First-principles data

ZnIn2Te2Se2 (space group Fmm2, #42) by HSE06@PBE (remark: doubtful: the step to a band edge, which was taken from another method's bands, may not hold here) -> computed Eg 1.10 eV
RuIrGeSi (space group P4mm, #99), (110) surface, 6.2 Å thick by DFT (PBEsol) -> electron work function 4.94 eV
TiWTe8 (space group P422, #89), (100) surface, 12.9 Å thick by WC (remark: doubtful: it includes the strain energy of another functional's geometry) -> surface formation energy 0.20 J m-2
3C-GaP, (110) surface, 9.7 Å thick by DFT (PBE) -> mean nearest-neighbor separation 2.362 angstrom, z_max − z_min of the slab's atomic positions 8.193 angstrom, minimum nearest-neighbour distance 2.341 angstrom
CsCl-type NiAl, (110) surface, 6.1 Å thick by DFT (PBE) -> electron work function 4.72 eV; vs observed: work function 4.8 eV (single crystal, (110) face)
Ge2Si (space group P3m1, #156), (11-20) surface, H-capped slab of thickness 4.0 Å by DFT (PBE) -> ionisation energy 4.95 eV
Sn2Pt2SbS7 (space group Cm), close pair by PBE+D3(BJ) -> computed E_LUMO − E_HOMO 0.000 eV
SnPtS4 (space group C2/m, #12), freestanding sheet, 3L by DFT-LDA -> cleavage energy 0.30 J m-2
GaS (space group R-3m, #166), neutral S vacancy defect, 52-atom supercell at +2.4% (0001) epitaxial strain by HSE03 -> computed maximum gap around the Fermi energy 1.239 eV, computed E_LUMO − E_HOMO 1.239 eV; vs observed: GaS (3-layer polytype, R-3m): band gap 2.55 eV (film, room-temperature photoluminescence)
HfWCN (space group P3m1, #156), B incorporated on the C sublattice, sublattice concentration 1/9 by DFT (PBEsol) -> electronic DOS in a window of about ±0.4 eV centered on the Fermi energy 0.389 states/eV per atom
In4Sb3As (space group P-43m, #215), Hg incorporated on the In sublattice, sublattice concentration 1/16 by DFT (PBE) -> computed E_LUMO − E_HOMO 0.000 eV
MgSn4GeO6 (space group Pmm2, #25), N incorporated on the O sublattice (next to 2 Mg), sublattice concentration 1/12 by r2SCAN+rVV10 -> substitution energy E_sub 4.04 eV